Cu2O (Pn-3m), at 3 GPa; PBEsol+D3(BJ); theoretical direct gap E$_g$,dir: 0.644 eV; vs lab value: Cu2O (cuprite, Pn-3m) at ambient pressure: band gap 2.1 eV
BiK$_2$NbO$_6$ (Fm$\bar{3}$m); PBEsol; theoretical direct gap E$_g$,dir: 0.269 eV
BTO (C222$_1$), +1.5% uniaxial strain along [001]; PBEsol0; theoretical direct gap E$_g$,dir: 4.432 eV; vs lab value: unstrained BaTiO3 (P4mm): smallest direct gap 3.05 eV (298 K, optical absorption)
HgAs2O6 (P-31m), +2.25% biaxial strain in the (0001) plane; PBEsol (remark: doubtful); theoretical direct gap E$_g$,dir: 1.126 eV
MgCdF4 (Cmmm); PBE; theoretical direct gap E$_g$,dir: 4.366 eV
α-cristobalite-like carbon dioxide; HSE06@PBE; theoretical direct gap E$_g$,dir: 9.147 eV
Ge$_3$Si$_{13}$ (Cm), -1% uniaxial strain along [100]; rev-vdW-DF2; theoretical direct gap E$_g$,dir: 0.583 eV
2H-tin(IV) sulfide (P$\bar{3}$m1), -0.8% biaxial strain in the (0001) plane; B3LYP; theoretical direct gap E$_g$,dir: 3.144 eV; vs lab value: unstrained SnS2 (P-3m1): smallest direct gap 2.88 eV (optical measurement)
Bi$_2$Mg$_2$Sr (P$\bar{3}$m1), +2.4% uniaxial strain along [11-20], other dimensions held; PBE0@PBE; theoretical direct gap E$_g$,dir: 1.568 eV
PbZrO2Se (P4/mmm), at 15 GPa; PBEsol (remark: doubtful: the cell may not be fully relaxed); theoretical direct gap E$_g$,dir: 0.815 eV
SnTe$_2$Zn (R3m); HSE06@PBE; theoretical direct gap E$_g$,dir: 0.673 eV
SnSi3O8 (C2/m), -3% uniaxial strain along [010], other dimensions held; PBEsol+D3(BJ); theoretical direct gap E$_g$,dir: 3.659 eV
SnZnSe2 (P-6m2); r²SCAN; theoretical direct gap E$_g$,dir: 0.768 eV
calcium zirconium oxide (P3m1), -1% biaxial strain in the (0001) plane; HSE06@PBE; theoretical direct gap E$_g$,dir: 5.587 eV
MoS$_4$W (P$\bar{6}$m2); PBEsol; theoretical direct gap E$_g$,dir: 1.534 eV; vs lab value: Mo0.5W0.5S2 (alloy, P63/mmc): smallest direct gap 1.86 eV (300 K, A exciton transition energy, exciton binding not added)
AgAsFN (R3m); HSE06@PBE; theoretical direct gap E$_g$,dir: 2.374 eV
P-gold monobromide, -2.25% uniaxial strain along [100]; HSE06@PBE; theoretical direct gap E$_g$,dir: 2.339 eV
Cd$_4$SSe$_2$Te (Pmm2), -1.5% uniaxial strain along [100]; r²SCAN; theoretical direct gap E$_g$,dir: 0.751 eV
CuNaNb$_2$O$_6$ (R3); HSEsol; theoretical direct gap E$_g$,dir: 2.032 eV
N$_4$Nb$_3$Ta (Pmm2); HSE06@PBE; theoretical direct gap E$_g$,dir: 1.278 eV
CHfSiO6 (P1), +3% biaxial strain in the (100) plane, other dimensions held; HSE06@PBE; theoretical direct gap E$_g$,dir: 6.593 eV
HfO$_7$TiY$_2$ (Cm), -1% biaxial strain in the (010) plane; LDA+U; theoretical direct gap E$_g$,dir: 4.492 eV
CaCd3Zn2S6 (P3m1); r²SCAN; theoretical direct gap E$_g$,dir: 1.872 eV
GeIn$_2$O$_7$Si (Cm), -2% biaxial strain in the (010) plane; HSE06@PBE; theoretical direct gap E$_g$,dir: 4.440 eV